Computed values

In the lab, unstrained CdSe (α, P63mc) shows a band gap of 1.74 eV (298 K). With HSE06@PBE, we obtain for hexagonal CdSe (+1.6% biaxial strain in the (0001) plane, other dimensions held) a calculated band gap of 1.38 eV.

With PET-OMAD-S (machine-learned potential), we obtain for Mg2Zn3O5 (C2/m) (+4.5% shear strain between [010] and [100]) an energy relative to the unstrained cell of 6.796 meV/atom and a shear stress of 5.012 GPa.

With GFN1-xTB (tight binding), we obtain for InGa5P3As3 (P3m1) (at 4.5 GPa) a volume of 22.0 Å³/atom.

With r2SCAN, we obtain for BaCdAsF (P4/nmm) (+3% uniaxial strain along [001], other dimensions held) a hole mass (harmonic mean over directions) of 0.420 m_e, an energy relative to the unstrained cell of 5.272 meV/atom and a uniaxial stress, positive in tension of 1.915 GPa.

Experimentally, unstrained Si3N4 (P63/m) has a volume of 10.39 Å³/atom (200 K, diffraction). With PBEsol, we obtain for willemite-II Si3N4 (-1.5% uniaxial strain along [111]) a volume of 9.5 Å³/atom.

Calculations on ordered Si0.5Ge0.5 (Pmma) (-1.2% biaxial strain in the (100) plane) with PBEsol yield a lattice constant a of 3.951 Å, a lattice constant b of 3.888 Å, a lattice constant c of 5.485 Å, a density of 3.970 g/cm³, a mean distance to the nearest neighbour of 2.375 Å and a shortest distance from Ge to its first shell of neighbours of 2.386 Å.

Calculations on ZrHf2Nb (Pmm2) with PBE (remark: without LO-TO splitting) yield a top optical phonon of 147 cm-1.

Calculations on CaAl2Ge2 (P-3m1) (on the lattice of YAl2Ge2) with PBEsol yield a mean distance to the nearest neighbour of 2.626 Å and a mean distance from the Ca site to its 6 nearest neighbours of 2.941 Å.